Calculated properties

Q: What does DSH give for CaAl2O4 (P21/m)?
A: The calculated widest gap near the Fermi level is 8.720 eV and the calculated gap between filled and empty levels is 8.720 eV.

Q: What does LDA give for Ca3CrN3 (Cmcm) (remark: doubtful: differences from other cells or methods may come from unequal k-meshes, smearings or other settings)?
A: The largest spin moment on one atom is 0.751 μB.

Q: What does r2SCAN give for the (110) surface of CuAl5 (Pmmm) (4.5 Å film)?
A: The mean distance to the nearest neighbour is 2.703 Å, the distance between the film's outermost nuclei is 2.416 Å and the shortest distance between two atoms is 2.577 Å.

Task: estimate the rev-vdW-DF2 result for a neutral Bi vacancy in tetragonal BiOBr (P4/nmm) (24-atom cell, from the pure elements).
Answer: formation energy 6.77 eV

Task: estimate the HSE12 result for a film with its surfaces parallel to the (010) planes of Ru2 Si1 (ca. 8 Å thick).
Answer: calculated band gap 0.00 eV

Task: estimate the SevenNet-0 (machine-learned potential) result for MgZrNi2 (Amm2).
Answer: lowest optical phonon at the zone centre (negative if imaginary) 118.8 cm⁻¹

Task: estimate the r2SCAN result for alpha-HGaO2.
Answer: formation energy -1.72 eV per atom
In the lab, it shows a formation enthalpy of -705.1 kJ/mol (powder, from solubility measurements and heat-capacity entropy).

Task: estimate the r2SCAN result for a Si(Se) center in stannite Cu2CdSnSe4 (I-42m) (1 out of 16).
Answer: substitution energy 2.49 eV

Task: estimate the mTASK result for a (001)-oriented surface of monoclinic Cs1 Na1 S2 Zn1 (C2/c) (slab thickness = 8.2 Å).
Answer: ionization energy 4.23 eV

Task: estimate the LDA result for a neutral Zr(Sn) center in cubic Rh1 Sn1 Zr6 (Pm-3) (calculated in a cell of 32 atoms).
Answer: density of states within about 0.4 eV of the Fermi level 1.212 states/eV per atom

Q: What does r2SCAN give for AgGaTe2 (I-42d)?
A: The volume is 30.5 Å³ per atom.
In experiments on it, the volume is 29.51 Å³/atom (diffraction).

Q: What does SevenNet-l3i5 (machine-learned potential) give for a Ge(O) center (next to 2 Sn) in pyrochlore La2Sn2O7 (1 out of 28)?
A: The substitution energy is 7.52 eV.